{"formula": "trigonal ordered Cs1.5K0.5TlH3", "sg": "P-3m1, No. 164", "xc": "r2SCAN+rVV10", "mean Bader charge (Cs) [e]": 0.77, "mean Bader charge (K) [e]": 0.77, "mean Bader charge (Tl) [e]": 0.10, "mean Bader charge (H) [e]": -0.54}
{"formula": "tetragonal LiAg2SbSe4", "sg": "I-4, No. 82", "xc": "r2SCAN+rVV10 shifted to the HSE06 gap", "refractive index at 589 nm (across c)": 3.14, "refractive index at 589 nm (along c)": 3.09}
{"formula": "tetragonal Sr5PdAu2", "sg": "I4/mcm, No. 140", "xc": "r2SCAN", "field gradient Vzz (Pd) [×10²¹ V/m²]": -4.26, "field gradient's asymmetry (Pd)": 0.00, "quadrupole coupling size (Pd) [MHz]": 67.9, "highest NQR line (Pd) [MHz]": 20.4}
{"formula": "RbBaScSi3O9", "sg": "P21/c", "xc": "HSE06", "calculated least direct gap [eV]": 6.50, "calculated band gap with spin-orbit coupling [eV]": 6.50}
{"formula": "tetragonal IrPd4Pt4", "sg": "I4/mmm, No. 139", "xc": "r2SCAN", "interband ε2 (0.5 eV)": 159, "interband ε2 (0.75 eV)": 87, "interband ε2 (1 eV)": 57, "interband ε2 (1.25 eV)": 41, "interband ε2 (1.5 eV)": 33, "interband ε2 (2 eV)": 22}
{"formula": "tetragonal BaZnAsF", "sg": "P4/nmm, No. 129", "expt.": "bulk modulus = 56 GPa (powder, synchrotron XRD in a diamond anvil cell to 17.5 GPa)", "xc": "r2SCAN", "shear modulus [GPa]": 31.1, "Young's modulus [GPa]": 78.7, "Poisson ratio": 0.26, "density [g/cm³]": 5.75, "hydrostatic bulk modulus [GPa]": 54.9, "universal anisotropy index": 0.31}
{"formula": "orthorhombic ScCoAl4", "sg": "Cmcm, No. 63", "xc": "r2SCAN", "permittivity at 633 nm (ε1)": 1.5, "permittivity at 633 nm (ε2)": 25}
{"formula": "tetragonal Nb2Co2Al", "sg": "P4/mbm, No. 127", "xc": "r2SCAN", "mean Bader charge (Nb) [e]": 1.00, "mean Bader charge (Co) [e]": -1.33, "mean Bader charge (Al) [e]": 0.68}
{"formula": "monoclinic Nb4BTe5", "sg": "C2/m, No. 12", "xc": "r2SCAN", "energy of formation [eV/atom]": -0.57}
{"formula": "rhombohedral Na4SrSb2", "sg": "R-3m, No. 166", "xc": "HSE06", "calculated least direct gap [eV]": 1.35, "calculated band gap with spin-orbit coupling [eV]": 1.20, "calculated least direct gap with spin-orbit coupling [eV]": 1.20}
{"formula": "Sc6GeAs2Te3", "sg": "C2/m", "xc": "r2SCAN", "field gradient Vzz (Ge) [×10²¹ V/m²]": 0.69, "field gradient's asymmetry (Ge)": 0.31, "quadrupole coupling size (Ge) [MHz]": 3.25, "highest NQR line (Ge) [MHz]": 0.537, "field gradient Vzz (As) [×10²¹ V/m²]": 0.24, "field gradient's asymmetry (As)": 0.19}
{"formula": "cubic AgNiCo4S8", "sg": "F-43m, No. 216", "xc": "r2SCAN", "field gradient Vzz (Co) [×10²¹ V/m²]": -1.56, "field gradient's asymmetry (Co)": 0.01, "quadrupole coupling size (Co) [MHz]": 15.9, "highest NQR line (Co) [MHz]": 3.40}
{"formula": "ilmenite-type MnVO3", "sg": "P-1, No. 2", "xc": "r2SCAN+U", "largest spin moment within a sphere [μB]": 4.07}
{"formula": "monoclinic V2Ni3Ir4", "sg": "C2/m, No. 12", "xc": "r2SCAN", "electrons per atom (filled shells, V 3d)": 3.8, "band centre from the Fermi level (filled shells, V 3d) [eV]": -2.54, "electrons per atom (filled shells, Ni 3d)": 8.8, "band centre from the Fermi level (filled shells, Ni 3d) [eV]": -2.11, "electrons per atom (filled shells, Ir 5d)": 7.9, "band centre from the Fermi level (filled shells, Ir 5d) [eV]": -3.70}
{"formula": "orthorhombic Y2ScRh3", "sg": "Cmmm, No. 65", "xc": "r2SCAN", "field gradient Vzz (Y) [×10²¹ V/m²]": 1.12, "field gradient's asymmetry (Y)": 0.59, "field gradient Vzz (Sc) [×10²¹ V/m²]": 0.80, "field gradient's asymmetry (Sc)": 0.64, "quadrupole coupling size (Sc) [MHz]": 4.26, "highest NQR line (Sc) [MHz]": 0.874}
{"formula": "V6Mo5Si", "sg": "Immm", "xc": "r2SCAN", "resistivity times mean free path along worst axis [×10⁻¹⁶ Ω m²]": 15.2}
{"formula": "C11H12BrClN2O2", "sg": "P-1", "xc": "r2SCAN+rVV10", "electrons per atom (filled shells, N 2p)": 3.3, "band centre from the valence band top (filled shells, N 2p) [eV]": -6.18, "electrons per atom (filled shells, Br 4p)": 5.0, "band centre from the valence band top (filled shells, Br 4p) [eV]": -1.98, "electrons per atom (filled shells, Cl 3p)": 5.7, "band centre from the valence band top (filled shells, Cl 3p) [eV]": -0.80}
{"formula": "cubic Ba2IrTaO6", "sg": "Fm-3m, No. 225", "xc": "r2SCAN", "shear modulus [GPa]": 96.5, "Young's modulus [GPa]": 247, "Poisson ratio": 0.28, "density [g/cm³]": 9.24, "hydrostatic bulk modulus [GPa]": 188, "universal anisotropy index": 0.37}
{"formula": "triclinic MgTiZn3", "sg": "P-1, No. 2", "xc": "r2SCAN", "states at the Fermi level per eV per atom of its element (Ti 3d)": 1.26, "states at the Fermi level per eV per atom of its element (Zn 3d)": 0.010}
{"formula": "BiSiSe3", "sg": "R-3", "xc": "r2SCAN+rVV10", "elastic constant (C11) [GPa]": 78.7, "elastic constant (C12) [GPa]": 29.7, "elastic constant (C13) [GPa]": 11.4, "elastic constant (C33) [GPa]": 27.7, "elastic constant (C44) [GPa]": 8.7, "elastic constant (C14) [GPa]": -0.2}
{"formula": "rhombohedral Pu2TeF4", "sg": "R-3m, No. 166", "xc": "r2SCAN+U", "nearest neighbours (Pu–F) [Å]": 2.37, "nearest neighbours (Pu–Te) [Å]": 3.31}
{"formula": "monoclinic Cs3UNp2S6", "sg": "C2/m, No. 12", "xc": "r2SCAN+rVV10", "states at Fermi level with spin-orbit coupling [per eV per atom]": 0.18}
{"formula": "orthorhombic Cs2HgCl4", "sg": "Pnma, No. 62", "xc": "r2SCAN+rVV10", "nearest neighbours (Hg–Cl) [Å]": 2.46, "nearest neighbours (Cs–Cl) [Å]": 3.43}
{"formula": "tetragonal Ba8AuP5", "sg": "I-4, No. 82", "xc": "r2SCAN+rVV10", "mean Bader basin volume (Ba) [Å³]": 28.3, "mean Bader basin volume (Au) [Å³]": 39.7, "mean Bader basin volume (P) [Å³]": 39.5}
{"formula": "hexagonal MgTa2N3", "sg": "P63/mcm, No. 193", "xc": "r2SCAN", "interband ε2 (3 eV)": 12, "interband ε2 (5 eV)": 7.3}
{"formula": "tetragonal BaAgAl6", "sg": "P4/mmm, No. 123", "xc": "r2SCAN", "mean Bader basin volume (Ba) [Å³]": 26.2, "mean Bader basin volume (Ag) [Å³]": 30.3, "mean Bader basin volume (Al) [Å³]": 19.3}
{"formula": "monoclinic MnCo4Zn", "sg": "C2/m, No. 12", "xc": "r2SCAN", "volume [Å³/atom]": 11.7}
{"formula": "C16H12BrClO2S", "sg": "P-1", "xc": "r2SCAN+rVV10", "mean Bader charge (C) [e]": 0.03, "mean Bader charge (H) [e]": 0.07, "mean Bader charge (O) [e]": -1.24, "mean Bader charge (S) [e]": 1.41, "mean Bader charge (Br) [e]": -0.08, "mean Bader charge (Cl) [e]": -0.26}
{"formula": "tetragonal Ti4Nb4Ir", "sg": "I4/mmm, No. 139", "xc": "r2SCAN", "field gradient Vzz (Ti) [×10²¹ V/m²]": 1.10, "field gradient's asymmetry (Ti)": 0.31, "quadrupole coupling size (Ti) [MHz]": 6.60, "highest NQR line (Ti) [MHz]": 1.40, "field gradient Vzz (Nb) [×10²¹ V/m²]": 1.76, "field gradient's asymmetry (Nb)": 0.96}
{"formula": "orthorhombic Y3PdN", "sg": "Cmcm, No. 63", "xc": "r2SCAN", "remark": "metallic, and in good metals electrons carry most of the heat", "bulk over shear modulus": 4.26, "longitudinal sound speed [km/s]": 4.46, "transverse sound speed [km/s]": 1.88, "mean sound speed [km/s]": 2.13, "Debye temperature [K]": 230, "minimum lattice thermal conductivity [W/(m K)]": 0.60}
{"formula": "orthorhombic La3Cu9Ga2", "sg": "Immm, No. 71", "xc": "r2SCAN", "states at the Fermi level [per eV per atom]": 0.51}
{"formula": "triclinic Fe2GeO5", "sg": "P-1, No. 2", "xc": "r2SCAN+U", "electron mass (along a) [m_e]": 1.2}